{"formula": "γ-GaSe", "sg": "R3m, no. 160", "case": "freestanding sheet, layer count 3", "xc": "r2SCAN+D3(BJ)", "calculated smallest direct gap [eV]": 1.842, "experiment": "GaSe (R3m): band gap 3.5 eV (film, doped, 1 layer, 77 K, Scanning tunnelling spectroscopy)"}